Calculated properties

PBE gives EuPdCd (space group No. 62) a cell volume per atom of 23.9 A^3/atom. When EuPdCd (Pnma) is measured, the volume is 23.61 Å³/atom (diffraction).
r2SCAN predicts that Li4Sr3Si2N6 (space group No. 12) has a cell volume per atom of 12.7 A^3/atom.
r2SCAN+D4 gives As2Cl4 (space group No. 2) a cell volume per atom of 29.5 A^3/atom.
r2SCAN predicts that Cs2HfW(CN)6 (space group Fm-3m) has a cell volume per atom of 19.7 A^3/atom.
r2SCAN+U+rVV10 gives Mn4AsCl5 (space group P-1) a cell volume per atom of 23.3 A^3/atom.
r2SCAN+rVV10 gives elpasolite Cs2NaLaCl6 (space group Fm-3m) a cell volume per atom of 32.3 A^3/atom.
r2SCAN gives KBa2TaO5 (space group No. 129) a cell volume per atom of 17.3 A^3/atom.
HSE06 gives Lu2AgNbO6 (space group Pnnm) a cell volume per atom of 13.5 A^3/atom.
r2SCANh gives Li4Br3Cl (space group I-42m) a cell volume per atom of 23.8 A^3/atom.
HSE06 predicts that LiBO2 (space group No. 21) has a cell volume per atom of 7.0 A^3/atom. Experimentally, LiBO2 (P21/c) has a volume of 9.26 Å³/atom (diffraction).
HSE06 predicts that K2AgP (space group No. 63) has a cell volume per atom of 28.7 A^3/atom. When it is measured, the volume is 28.14 Å³/atom (diffraction).
PBE predicts that Hf2GeO6 (space group C2/c) has a cell volume per atom of 11.6 A^3/atom.
PBE predicts that K7AsTe2 (space group No. 12) has a cell volume per atom of 48.6 A^3/atom.
r2SCAN+rVV10 predicts that KTeO3 (space group No. 225) has a cell volume per atom of 13.4 A^3/atom.
HSEsol gives KAu3S2 (space group R-3m) a cell volume per atom of 31.7 A^3/atom.
r2SCAN+rVV10 gives LiInSi2Se6 (space group No. 9) a cell volume per atom of 26.3 A^3/atom.
r2SCAN+rVV10 predicts that YbIBr (space group No. 156) has a cell volume per atom of 35.1 A^3/atom.
HSEsol gives MgTe2O5 (space group No. 60) a cell volume per atom of 14.2 A^3/atom. Experiment gives it a volume of 14.44 Å³/atom (295 K, diffraction).
r2SCAN gives GdB3O6 (space group P21) a cell volume per atom of 8.5 A^3/atom. Experiment gives GdB3O6 (C2/c) a volume of 9.81 Å³/atom (diffraction).
r2SCAN gives MgPt4Cd2Zn (space group P4/mmm) a cell volume per atom of 15.8 A^3/atom.
r2SCAN predicts that SbB3S6 (space group No. 146) has a cell volume per atom of 31.0 A^3/atom.
r2SCAN gives YMgAl4 (space group No. 186) a cell volume per atom of 19.3 A^3/atom.
r2SCAN predicts that KNa2ZnH5 (space group No. 140) has a cell volume per atom of 13.7 A^3/atom.
r2SCAN+rVV10 predicts that KNa2Au3Se3 (space group No. 11) has a cell volume per atom of 25.4 A^3/atom.